First-principles data

Q: What does DD-RSH-CAM give for triclinic C31H27NO (space group P1)?
A: The theoretical band gap Eg is 4.30 eV.

Experimentally, AgInTe2 (I-42d) has a volume of 33.02 Å³/atom (diffraction).
Task: estimate the TM result for chalcopyrite silver indium telluride.
Answer: volume per atom 33.2 Å³ per atom